Simulation summary

compound  space group  case  theory  remark  result  experiment
SnGeSi6  P-42m  -  GFN1-xTB (tight binding)  -  frequency of the lowest Γ-point optical mode (negative values denote imaginary frequencies) 61.80 cm-1  -
AlGa2NAs2  Imm2  -  PBE  -  ΔE_f -0.28 eV per atom  -
Ga2PCl  P-6m2  -  PBE  -  hole effective mass (harmonic mean over directions) 1.030 m_e  -
ZrHfS4  I-4m2  -  AM05  -  calculated energy band gap 0.18 eV  -
Zn2SeTe  R3m  under uniaxial strain of +1% in the [0001] direction  CHGNet 0.3.0 (machine-learned potential)  -  strain energy E_s 0.287 meV atom⁻¹; axial stress under uniaxial loading (tensile positive) 0.303 GPa  -
WReS4  -  sheet, +2% uniaxial strain in its plane, at right angles to a shortest lattice vector, other dimensions held  SevenNet-0 (machine-learned potential)  -  strain energy E_s 3.293 meV atom⁻¹; uniaxial stress (tension positive) 1.793 N/m  -
Ir2Si  P63/mmc  5 GPa  PBEsol  without LO-TO splitting  highest optical phonon frequency at Γ 377 cm-1  -
Cr2SeTe  Amm2  -  PBEsol  -  ΔE_f -0.06 eV per atom  -
chalcopyrite zinc germanium arsenide  -  -  CHGNet 0.3.0 (machine-learned potential)  without LO-TO splitting  highest optical phonon frequency at Γ 166 cm-1  highest zone-centre phonon 276 cm⁻¹ (room-temperature micro-Raman)
tin(II) telluride  Pm-3m  -  PBEsol  -  V/N 27.6 Å3/atom  SnTe (Fm-3m): volume 31.45 Å³/atom (diffraction)
L10 MnPd  P4/mmm  -  WC  not the ground state  density of states within about 0.2 eV of the Fermi energy 0.438 states/eV per atom; mean Fermi speed 5.689 10⁵ m/s; electron spin polarization in an energy window around E_F -37.42 %; largest atomic spin magnetic moment 3.922 μB  MnPd (CuAuI type, P4/mmm): ordered moment 4.4 μB (for Mn, 298 K, neutron diffraction)
half-Heusler TaFeSb  F-43m  -  WC  -  bulk modulus 190 GPa  -